Within HSE06@PBE, ordered In0.5Ga0.5As0.5P0.5 in Cm, no. 8 (-3% biaxial (010) strain at constant perpendicular cell length) is found to have a calculated energy gap of 1.1 eV. w-BN in P6_3mc, no. 186 (-1.5% uniaxial strain parallel to [0001]) was studied in GW (G₀W₀@PBE), where its calculated energy gap equals 6.8 eV. Measurements on unstrained BN (hexagonal layered, P63/mmc) find a band gap of 6.08 eV (two-photon excitation spectroscopy). Within MS2, 1T-IrTe2 (remark: doubtful: it includes the strain energy of another functional's geometry) is found to have a heat of formation of -0.3 eV per atom. ordered Ba0.5Sr0.5TiO3 in Pm, no. 6 (+1.5% uniaxial strain parallel to [010]) was studied in PBE (remark: doubtful: the cells may differ in a second way, such as a distortion that only some of them made, so their differences needn't come from the stated change), where its CBM effective mass equals 0.59 m_e. Ni2CoRuSi8 in P2/m, no. 10 was studied in r2SCAN (remark: doubtful: it includes the strain energy of another functional's geometry), where its heat of formation equals -0.4 eV per atom. Rb3FeNi2F9 in P63/mmc was studied in PBE+U, where its atomic volume equals 15 A^3/atom. Within PBE, PdPtCo2 in Pmmm, no. 47 (ferromagnetic (110) sheets with alternating magnetization) is found to have a density of states N(E) averaged over approximately EF ± 0.4 eV of 1.779 states/eV per atom and a largest local magnetic moment (spin contribution) of 1.810 Bohr magnetons. Within PBE, hexagonal WO3 in P6/mmm (+1% uniaxial strain along [11-20]) is found to have a c-axis length of 3.833 Å, a crystallographic density Dx of 6.206 g/cm3, a mean nearest-neighbour distance of 1.921 Å, a minimum first-shell distance around W of 1.916 Å, a largest W–ligand distance in the first coordination shell of 1.935 Å and an average transverse strain of -0.136 %. As measured, unstrained WO3 (P6/mmm) has a = 7.298, c = 3.899 Å (diffraction). As measured, unstrained WO3 (monoclinic, P21/c) has a density of 7.2 g/cm³.